With r²SCAN+D4, we obtain for Ti<sub>2</sub>GeC MAX phase (P6<sub>3</sub>/mmc, #194) a speed of sound for longitudinal waves of 7.57 km/s, a v<sub>T</sub> of 4.54 km/s and a Debye temperature θ<sub>D</sub> of 632 K. Experimentally, Ti2GeC (P63/mmc) has a Debye temperature of 728 K (211 MAX phase, from elastic constants).
With HSE06, we obtain for trigonal SrBi<sub>2</sub>O<sub>6</sub> (P-31m, #162) an a-axis length of 5.541 Å and a c-axis lattice parameter of 5.393 Å. Experiment gives it a = 5.541, c = 5.34 Å (diffraction).
With r²SCAN0, we obtain for Ba2GdInTe5 (Cmc21) an E<sub>form</sub> of -1.70 eV per atom.
With HSE06, we obtain for rhombohedral CsYTe<sub>3</sub>O<sub>8</sub> (R-3, #148) a computed bandgap of 4.70 eV.
With LDA, we obtain for alpha-caesium chloride (Pm-3m, #221) (remark: of the electrons alone, at long wavelengths) a refr. index of 1.78 and an optical birefringence of 0.000. When CsCl (Pm-3m) is measured, the refractive index is 1.642 (at 589 nm, 8-coordinate polymorph).
With AM05, we obtain for orthorhombic CaIrO<sub>3</sub> (calcium iridate) (Cmcm, #63) a spin magnetic moment of Ir of 0.12 μB.
Calculations on hexagonal Nd<sub>3</sub>Ni<sub>13</sub>B<sub>2</sub> (P6/mmm, #191) with HSE06+D3 yield an E<sub>form</sub> of -0.38 eV per atom.
With HSE06, we obtain for MgO (magnesium monoxide) a cell volume per atom of 9.3 Å³ per atom. In experiments on MgO (Fm-3m), the volume is 9.33 Å³/atom (diffraction).
Calculations on skutterudite cobalt triarsenide with MS2 yield a computed min. direct gap of 0.45 eV. Measurements on it find a band gap of 0.25 eV (skutterudite, approximate).
Calculations on C15 ytterbium dialuminide with r2SCAN yield a cohesive energy of 3.56 eV per atom.
With DD-r²SCANH with spin-orbit coupling, we obtain for chalcopyrite silver gallium disulfide (I-42d, #122) (geometry optimized with r2SCAN) a computed bandgap of 2.61 eV. When it is measured, the band gap is 2.62 eV (298 K).
Calculations on orthorhombic CsSnI<sub>3</sub> (caesium tin iodide) (Pnma, #62) with PBEsol (remark: it relaxed far from the starting structure) yield an a-axis length of 8.787 Å, a cell parameter along the b axis of 12.241 Å and a c-axis lattice parameter of 8.365 Å. In the lab, it shows a = 10.35, b = 4.763, c = 17.684 Å (300 K, X-ray diffraction, on the paper's own axes).